Calculated properties

SCAN predicts that Ge₆SeTe₅ [Cm, monoclinic] (-2% equibiaxial strain in (001)) has a theoretical band gap E_g of 0.4 eV.

PW91 predicts that Ge₃C [P3̄m1, trigonal] has an electronic DOS in a window of about ±0.2 eV centered on the Fermi energy of 0.100 states/eV per atom.

r2SCAN meta-GGA gives SnSrO₂ [P4mm, tetragonal] (remark: doubtful: it relaxed to a cell whose proportions differ from the given one's by over 8%) an elastic stiffness constant C11 of 85.54 GPa, an elastic stiffness constant C12 of 89.97 GPa, an elastic stiffness constant C13 of 33.35 GPa, an elastic stiffness constant C33 of 24.41 GPa and an elastic stiffness constant C44 of 23.95 GPa.

PBE+D3(BJ) predicts that ZnCuCl₄ [P4̄m2, tetragonal] (-2.25% equibiaxial strain in (001)) has an electronic DOS in a window of about ±0.2 eV centered on the Fermi energy of 0.602 states/eV per atom, a spin polarisation near the Fermi level of -39.01 %, a maximum spin magnetic moment on a single atom of 0.417 Bohr magnetons, a strain energy per atom of 2.663 meV per atom and an average in-plane stress (tensile positive) of -0.760 GPa.

GGA-PBEsol gives Mg₃LaSi₂ [P6/mmm, hexagonal] a formation energy per atom of -0.2 eV/atom.

GGA-PBEsol gives Ta6PtAl [Pm-3] (on the lattice of Mo6PtAl) a ⟨d_NN⟩ of 2.541 Å and an average of the 14 shortest interatomic distances from the Ta site of 2.872 Å.

PET-OMat-S (machine-learned potential) predicts that ilmenite SnZnO₃ (+0.5% equibiaxial strain in (0001)) has a strain energy per atom of 0.542 meV per atom and an average in-plane stress (tensile positive) of 1.524 GPa.

GGA-PBEsol gives GaIn₃Te₂Se₂ [F222, orthorhombic] (ε_[001] = +2%, uniaxial) an average volume per atom of 28 A^3/atom.

SevenNet-0 (machine-learned potential) predicts that ZnCa₂O₂Cl₂ [I4/mmm, tetragonal] has a lowest ω_opt(Γ) (< 0 if imaginary) of 96.50 1/cm.

GW (G0W0 from PBE) predicts that rock salt BaSe [Fm3̄m, cubic] (-0.75% equibiaxial strain in (001)) has a theoretical band gap E_g of 3.0 eV. In experiments on unstrained BaSe (NaCl type, Fm-3m), the band gap is 3.42 eV (single crystal, 2 K, indirect, X conduction band to Γ valence band).

GGA-PBE predicts that BiLi₆KO₆ [R3̄m, rhombohedral] has a length of lattice vector a of 8.518 Å, a c-axis length of 7.378 Å, a crystal density of 4.144 g/cm3 and a ⟨d_NN⟩ of 2.058 Å. When it is measured, a = 8.416, c = 7.294 Å (293 K, diffraction).

SevenNet-l3i5 (machine-learned potential) predicts that Nb₂TiCN₂ [P3m1, trigonal] has a lowest ω_opt(Γ) (< 0 if imaginary) of 103.2 1/cm.